Computed values

Crystal; Symmetry; Theory; Result; measured
Ba2ZnN2; I4/mmm, tetragonal; Boltzmann equation in r2SCAN; "fraction of the phonon thermal conductivity carried by interband tunneling at 300 K (r2SCAN BTE) 6.52 %; ratio of κL in the most conductive direction to that in the least conductive at 300 K (Boltzmann transport, r²SCAN) 1.24; lattice contribution to the thermal conductivity along the least conducting axis at 300 K, calculated by solving the BTE with the r²SCAN functional 2.63 W/mK; ⟨Γ/ω⟩ (phonon BTE, r2SCAN, 300 K) 4.34 %; average κL (r2SCAN, 300 K) 2.8 W/mK"; -
NdPdBr; P-3m1, trigonal; Boltzmann equation in r2SCAN+rVV10; "fraction of the phonon thermal conductivity carried by interband tunneling at 300 K (r2SCAN BTE) 8.00 %; κL,max/κL,min (r2SCAN+vdW, 300 K) 3.43; lattice contribution to the thermal conductivity along the least conducting axis at 300 K, calculated by solving the BTE with the r²SCAN functional 0.56 W/mK; average frequency-normalised phonon broadening at 300 K from r2SCAN including dispersion interactions 3.0 %; direction-averaged lattice contribution to the thermal conductivity at 300 K from Boltzmann transport theory at the r2SCAN level 1.46 W/mK"; -
In2S3; R-3c; Boltzmann equation in r2SCAN; "fraction of the phonon thermal conductivity carried by interband tunneling at 300 K (r2SCAN BTE) 6.10 %; ratio of κL in the most conductive direction to that in the least conductive at 300 K (Boltzmann transport, r²SCAN) 1.27; lattice contribution to the thermal conductivity along the least conducting axis at 300 K, calculated by solving the BTE with the r²SCAN functional 3.49 W/mK; ⟨Γ/ω⟩ (phonon BTE, r2SCAN, 300 K) 2.98 %; average κL (r2SCAN, 300 K) 3.81 W/mK"; -
Tm5Pt2Te2; Cmce, orthorhombic; Boltzmann equation in r2SCAN; "fraction of the phonon thermal conductivity carried by interband tunneling at 300 K (r2SCAN BTE) 17.22 %; mean relative phonon linewidth at 300 K (r2SCAN) 2.2 %"; -
Nd3ScO6; R-3, rhombohedral; Boltzmann equation in r2SCAN; "fraction of the phonon thermal conductivity carried by interband tunneling at 300 K (r2SCAN BTE) 4.77 %; ratio of κL in the most conductive direction to that in the least conductive at 300 K (Boltzmann transport, r²SCAN) 1.15; lattice contribution to the thermal conductivity along the least conducting axis at 300 K, calculated by solving the BTE with the r²SCAN functional 7.59 W/mK; mean relative phonon linewidth at 300 K (r2SCAN) 1.9 %; average κL (r2SCAN, 300 K) 8.32 W/mK"; -
InS; P6_3/mmc, hexagonal; Boltzmann equation in r2SCAN+rVV10; "fraction of the phonon thermal conductivity carried by interband tunneling at 300 K (r2SCAN BTE) 0.00 %; κL,max/κL,min (r2SCAN+vdW, 300 K) 7.1; lattice contribution to the thermal conductivity along the least conducting axis at 300 K, calculated by solving the BTE with the r²SCAN functional 2.15 W/mK; average frequency-normalised phonon broadening at 300 K from r2SCAN including dispersion interactions 0.7 %; direction-averaged lattice contribution to the thermal conductivity at 300 K from Boltzmann transport theory at the r2SCAN level 10.93 W/mK"; -
scheelite-type AgTcO4; -; Boltzmann equation in r2SCAN; "fraction of the phonon thermal conductivity carried by interband tunneling at 300 K (r2SCAN BTE) 30.97 %; ratio of κL in the most conductive direction to that in the least conductive at 300 K (Boltzmann transport, r²SCAN) 1.15; lattice contribution to the thermal conductivity along the least conducting axis at 300 K, calculated by solving the BTE with the r²SCAN functional 0.85 W/mK; ⟨Γ/ω⟩ (phonon BTE, r2SCAN, 300 K) 6.77 %; average κL (r2SCAN, 300 K) 0.938 W/mK"; -
Na4IrO4; I4/m; Boltzmann equation in r2SCAN; "fraction of the phonon thermal conductivity carried by interband tunneling at 300 K (r2SCAN BTE) 5.99 %; ⟨Γ/ω⟩ (phonon BTE, r2SCAN, 300 K) 2.91 %"; -
CuAl2AsSe2; I-4m2, tetragonal; Boltzmann equation in r2SCAN; "fraction of the phonon thermal conductivity carried by interband tunneling at 300 K (r2SCAN BTE) 1.05 %; ratio of κL in the most conductive direction to that in the least conductive at 300 K (Boltzmann transport, r²SCAN) 2.10; lattice contribution to the thermal conductivity along the least conducting axis at 300 K, calculated by solving the BTE with the r²SCAN functional 4.79 W/mK; mean relative phonon linewidth at 300 K (r2SCAN) 1.4 %; direction-averaged lattice contribution to the thermal conductivity at 300 K from Boltzmann transport theory at the r2SCAN level 8.29 W/mK"; -
Ga2GeTe; I-42d; Boltzmann equation in r2SCAN; "fraction of the phonon thermal conductivity carried by interband tunneling at 300 K (r2SCAN BTE) 2.00 %; ratio of κL in the most conductive direction to that in the least conductive at 300 K (Boltzmann transport, r²SCAN) 1.10; lattice contribution to the thermal conductivity along the least conducting axis at 300 K, calculated by solving the BTE with the r²SCAN functional 9.20 W/mK; ⟨Γ/ω⟩ (phonon BTE, r2SCAN, 300 K) 0.90 %; average κL (r2SCAN, 300 K) 9.8 W/mK"; -
Sc4In2O9; P-3c1, trigonal; Boltzmann equation in r2SCAN; "fraction of the phonon thermal conductivity carried by interband tunneling at 300 K (r2SCAN BTE) 6.09 %; ratio of κL in the most conductive direction to that in the least conductive at 300 K (Boltzmann transport, r²SCAN) 1.05; r2SCAN phonon thermal conductivity κph in the direction of poorest heat conduction at 300 K 9.49 W/mK; ⟨Γ/ω⟩ (phonon BTE, r2SCAN, 300 K) 1.65 %; direction-averaged lattice contribution to the thermal conductivity at 300 K from Boltzmann transport theory at the r2SCAN level 9.66 W/mK"; -
BiZnO3; R3, rhombohedral; Boltzmann equation in r2SCAN; "fraction of the phonon thermal conductivity carried by interband tunneling at 300 K (r2SCAN BTE) 27.77 %; ratio of κL in the most conductive direction to that in the least conductive at 300 K (Boltzmann transport, r²SCAN) 1.08; lattice contribution to the thermal conductivity along the least conducting axis at 300 K, calculated by solving the BTE with the r²SCAN functional 1.90 W/mK; ⟨Γ/ω⟩ (phonon BTE, r2SCAN, 300 K) 6.91 %; direction-averaged lattice contribution to the thermal conductivity at 300 K from Boltzmann transport theory at the r2SCAN level 1.99 W/mK"; -
Cu2InAlTe4; I-4, tetragonal; Boltzmann equation in r2SCAN; "fraction of the phonon thermal conductivity carried by interband tunneling at 300 K (r2SCAN BTE) 0.96 %; ratio of κL in the most conductive direction to that in the least conductive at 300 K (Boltzmann transport, r²SCAN) 1.07; lattice contribution to the thermal conductivity along the least conducting axis at 300 K, calculated by solving the BTE with the r²SCAN functional 7.12 W/mK; ⟨Γ/ω⟩ (phonon BTE, r2SCAN, 300 K) 1.21 %; direction-averaged lattice contribution to the thermal conductivity at 300 K from Boltzmann transport theory at the r2SCAN level 7.45 W/mK; average lattice thermal conductivity at 300 K for a grain size of 20 nm (r2SCAN) 1.69 W/mK"; -
MgCdTe2; P-4m2, tetragonal; Boltzmann equation in r2SCAN+rVV10; "fraction of the phonon thermal conductivity carried by interband tunneling at 300 K (r2SCAN BTE) 0.90 %; ratio of κL in the most conductive direction to that in the least conductive at 300 K (Boltzmann transport, r²SCAN) 1.14; lattice contribution to the thermal conductivity along the least conducting axis at 300 K, calculated by solving the BTE with the r²SCAN functional 4.85 W/mK; ⟨Γ/ω⟩ (phonon BTE, r2SCAN, 300 K) 1.33 %; r²SCAN+rVV10 κl,avg at T = 300 K 5.3 W/mK"; -
Ca3UO6; R-3, rhombohedral; Boltzmann equation in r2SCAN; "fraction of the phonon thermal conductivity carried by interband tunneling at 300 K (r2SCAN BTE) 6.80 %; ratio of κL in the most conductive direction to that in the least conductive at 300 K (Boltzmann transport, r²SCAN) 1.05; r2SCAN phonon thermal conductivity κph in the direction of poorest heat conduction at 300 K 6.03 W/mK; ⟨Γ/ω⟩ (phonon BTE, r2SCAN, 300 K) 1.62 %; direction-averaged lattice contribution to the thermal conductivity at 300 K from Boltzmann transport theory at the r2SCAN level 6.22 W/mK"; -
Sr3Ta6Si4O26; P-62m, hexagonal; Boltzmann equation in r2SCAN; "fraction of the phonon thermal conductivity carried by interband tunneling at 300 K (r2SCAN BTE) 50.90 %; ratio of κL in the most conductive direction to that in the least conductive at 300 K (Boltzmann transport, r²SCAN) 1.85; lattice contribution to the thermal conductivity along the least conducting axis at 300 K, calculated by solving the BTE with the r²SCAN functional 1.13 W/mK; ⟨Γ/ω⟩ (phonon BTE, r2SCAN, 300 K) 6.13 %; average κL (r2SCAN, 300 K) 1.45 W/mK"; -
chalcopyrite AgGaS2; I-42d; Boltzmann equation in r2SCAN; "fraction of the phonon thermal conductivity carried by interband tunneling at 300 K (r2SCAN BTE) 11.78 %; ratio of κL in the most conductive direction to that in the least conductive at 300 K (Boltzmann transport, r²SCAN) 1.17; lattice contribution to the thermal conductivity along the least conducting axis at 300 K, calculated by solving the BTE with the r²SCAN functional 0.92 W/mK; ⟨Γ/ω⟩ (phonon BTE, r2SCAN, 300 K) 3.58 %; direction-averaged lattice contribution to the thermal conductivity at 300 K from Boltzmann transport theory at the r2SCAN level 1.02 W/mK"; thermal conductivity = 0.015 W/(cm K) (chalcopyrite)
ZnBeO2; I-42d, tetragonal; Boltzmann equation in r2SCAN; "fraction of the phonon thermal conductivity carried by interband tunneling at 300 K (r2SCAN BTE) 1.14 %; ratio of κL in the most conductive direction to that in the least conductive at 300 K (Boltzmann transport, r²SCAN) 1.20; lattice contribution to the thermal conductivity along the least conducting axis at 300 K, calculated by solving the BTE with the r²SCAN functional 23.42 W/mK; ⟨Γ/ω⟩ (phonon BTE, r2SCAN, 300 K) 0.89 %; direction-averaged lattice contribution to the thermal conductivity at 300 K from Boltzmann transport theory at the r2SCAN level 26.53 W/mK; average lattice thermal conductivity at 300 K for a grain size of 20 nm (r2SCAN) 5.76 W/mK"; -
CaPb3Te4; Cmmm, orthorhombic; Boltzmann equation in r2SCAN+rVV10; "fraction of the phonon thermal conductivity carried by interband tunneling at 300 K (r2SCAN BTE) 12.50 %; ratio of κL in the most conductive direction to that in the least conductive at 300 K (Boltzmann transport, r²SCAN) 1.16; lattice contribution to the thermal conductivity along the least conducting axis at 300 K, calculated by solving the BTE with the r²SCAN functional 1.38 W/mK; ⟨Γ/ω⟩ (phonon BTE, r2SCAN, 300 K) 3.84 %; direction-averaged lattice contribution to the thermal conductivity at 300 K from Boltzmann transport theory at the r2SCAN level 1.49 W/mK"; -
Li2HgSiTe4; I-42m, tetragonal; Boltzmann equation in r2SCAN; "fraction of the phonon thermal conductivity carried by interband tunneling at 300 K (r2SCAN BTE) 5.13 %; ratio of κL in the most conductive direction to that in the least conductive at 300 K (Boltzmann transport, r²SCAN) 1.42; lattice contribution to the thermal conductivity along the least conducting axis at 300 K, calculated by solving the BTE with the r²SCAN functional 1.20 W/mK; ⟨Γ/ω⟩ (phonon BTE, r2SCAN, 300 K) 2.96 %; average κL (r2SCAN, 300 K) 1.5 W/mK"; -
scheelite-type HfGeO4; -; Boltzmann equation in r2SCAN; "fraction of the phonon thermal conductivity carried by interband tunneling at 300 K (r2SCAN BTE) 3.00 %; r2SCAN anisotropy ratio (max/min) of the lattice thermal conductivity κL at 300 K 1.42; r2SCAN phonon thermal conductivity κph in the direction of poorest heat conduction at 300 K 9.71 W/mK; mean relative phonon linewidth at 300 K (r2SCAN) 1.1 %; direction-averaged lattice contribution to the thermal conductivity at 300 K from Boltzmann transport theory at the r2SCAN level 12.45 W/mK"; -
scheelite-type SmAsO4; -; Boltzmann equation in r2SCAN; "fraction of the phonon thermal conductivity carried by interband tunneling at 300 K (r2SCAN BTE) 2.44 %; ratio of κL in the most conductive direction to that in the least conductive at 300 K (Boltzmann transport, r²SCAN) 1.40; r2SCAN phonon thermal conductivity κph in the direction of poorest heat conduction at 300 K 7.08 W/mK; ⟨Γ/ω⟩ (phonon BTE, r2SCAN, 300 K) 1.13 %; direction-averaged lattice contribution to the thermal conductivity at 300 K from Boltzmann transport theory at the r2SCAN level 8.96 W/mK"; -
chalcopyrite ZnSnP2; I-42d, tetragonal; Boltzmann equation in r2SCAN+rVV10; "fraction of the phonon thermal conductivity carried by interband tunneling at 300 K (r2SCAN BTE) 0.42 %; ratio of κL in the most conductive direction to that in the least conductive at 300 K (Boltzmann transport, r²SCAN) 1.03; lattice contribution to the thermal conductivity along the least conducting axis at 300 K, calculated by solving the BTE with the r²SCAN functional 39.99 W/mK; ⟨Γ/ω⟩ (phonon BTE, r2SCAN, 300 K) 0.34 %; direction-averaged lattice contribution to the thermal conductivity at 300 K from Boltzmann transport theory at the r2SCAN level 40.37 W/mK"; thermal conductivity = 4.2 W/(m K) (polycrystal, 300 K, flash thermal diffusivity)
double perovskite Sr2MgWO6; I4/m, tetragonal; Boltzmann equation in r2SCAN; "fraction of the phonon thermal conductivity carried by interband tunneling at 300 K (r2SCAN BTE) 15.61 %; ratio of κL in the most conductive direction to that in the least conductive at 300 K (Boltzmann transport, r²SCAN) 1.22; r2SCAN phonon thermal conductivity κph in the direction of poorest heat conduction at 300 K 2.54 W/mK; ⟨Γ/ω⟩ (phonon BTE, r2SCAN, 300 K) 3.62 %; direction-averaged lattice contribution to the thermal conductivity at 300 K from Boltzmann transport theory at the r2SCAN level 2.73 W/mK"; -